First-principles data

1. Te₃O₅Se₄ (space group Amm2), keeping the W₃O₅Se₄ lattice: rev-vdW-DF2 calculated band gap 0.00 eV
2. TiZn₂ (space group P6₃/mmc), keeping the TiMn₂ lattice: WC calculated band gap 0.00 eV
3. In₂GaSb₃ (space group Imm2): optB88-vdW calculated band gap 0.00 eV
4. Ga₄P₂AsSb (space group Cm): r²SCAN+rVV10 calculated band gap 0.20 eV
5. PbP, free-standing 2D crystal: DFT-PBEsol calculated band gap 0.58 eV
6. NaYZr2O6 (space group P4/mmm), at 4 GPa: DFT-PBEsol calculated band gap 2.76 eV
7. β-HGaO₂ (space group Pmn2₁), +2% biaxial strain parallel to (001): GW (G0W0@PBEsol) calculated band gap 5.03 eV [measured: HGaO2 (Pnma): band gap 5.27 eV (film)]
8. InGaAl₂N₄ (space group P4̄2m), [110], [001] shear strain component = +4.5%: HSE06@PBE calculated band gap 3.05 eV
9. In₂AlGaAs₃Sb (space group Pmm2): vdW-DF-cx calculated band gap 0.24 eV
10. Ag₃Cu₃Sn₂ (space group Pmm2), under biaxial strain of -1.5% in the (001) plane, other dimensions fixed: DFT-PBE calculated band gap 0.00 eV
11. MgZn₂O₃ (space group Cm): HSE06@PBE calculated band gap 3.15 eV [measured: MgZn2O3 (alloy, P63mc): band gap 3.99 eV (film, optical transmission)]
12. SnGeO₄ (space group Pmn2₁), +2% biaxial strain parallel to (010): GW (G0W0@PBE) calculated band gap 1.63 eV
13. YSc₂N₃ (space group C2/m), C2/m chemical order, 44% hetero-pairs: DFT-HSE06 calculated band gap 0.93 eV
14. InGaSe₃ (space group R3̄): PBE+D3(BJ) calculated band gap 0.00 eV
15. Al₂AsPO₈ (space group I4̄), under biaxial strain of +2.4% in the (001) plane, other dimensions fixed: HSE06@PBE calculated band gap 6.56 eV
16. SnNCl (space group P3m1), -3% uniaxial strain along [1-100]: PBE+D3(BJ) calculated band gap 0.89 eV
17. CdZnO2 (space group P-6m2): DFT-PBE calculated band gap 0.00 eV
18. NaH (space group Fm-3m): HSE06@PBE calculated band gap 4.86 eV
19. MoRe (space group P3m1), at a pressure of 16 GPa: RPBE calculated band gap 0.00 eV [measured: MoRe (phase not stated) at ambient pressure: band gap 0 eV (a metal, no gap)]
20. KCa₄AsO₃ (space group P6̄m2), under biaxial strain of -3% in the (101̄0) plane, other dimensions fixed: HSE06@PBE calculated band gap 2.12 eV
21. Ga₄AlN₅ (space group I4̄): mBJ calculated band gap 3.34 eV [measured: Al0.2Ga0.8N (alloy, P63mc): optical gap 3.88 eV (film, 298 K, n-type, on sapphire, transmission cut-off near 320 nm, optical transmission)]
22. BaPbSn₂O₆ (space group P4/mmm), -0.8% biaxial strain parallel to (001): HSE06@PBE calculated band gap 2.48 eV
23. GeSiO₄ (space group I4̄), under uniaxial strain of -2% in the [100] direction: PBE0@PBE calculated band gap 7.32 eV
24. Y₃CCl₅ (space group P6̄2m): HSE06@PBE calculated band gap 1.94 eV
25. B1 lanthanum phosphide, [110], [001] shear strain component = +3.6%: DFT-PBEsol calculated band gap 0.00 eV
26. diamond (carbon), +1.5% biaxial strain parallel to (111): GW (G0W0@PBE) calculated band gap 5.29 eV [measured: unstrained C (diamond, Fd-3m): band gap 5.4 eV (0 K)]
27. Y3ScIn4Ga4N12 (space group P3m1), on the lattice of Y3ScIn4Al4N12: DFT-HSE06 calculated band gap 2.64 eV
28. Mo₄S₄SeTe₃ (space group Pm), +0.5% biaxial strain parallel to (001): PBE+D3(BJ) calculated band gap 0.63 eV
29. titanium dioxide (space group P4₂/nmc), keeping the ZrO₂ lattice: GW (G0W0@LDA) calculated band gap 2.86 eV [measured: unstrained TiO2 (anatase, I41/amd): band gap 3.2 eV]
30. silver zinc tin sulfide (space group I4̄2m): PW91 calculated band gap 0.27 eV
31. MnPtNi2 (space group Pmm2): DFT-PBEsol calculated band gap 0.00 eV
32. Sc₂BiAlO₆ (space group R3), [112̄0], [0001] shear strain component = +2.25%: r²SCANh calculated band gap 3.59 eV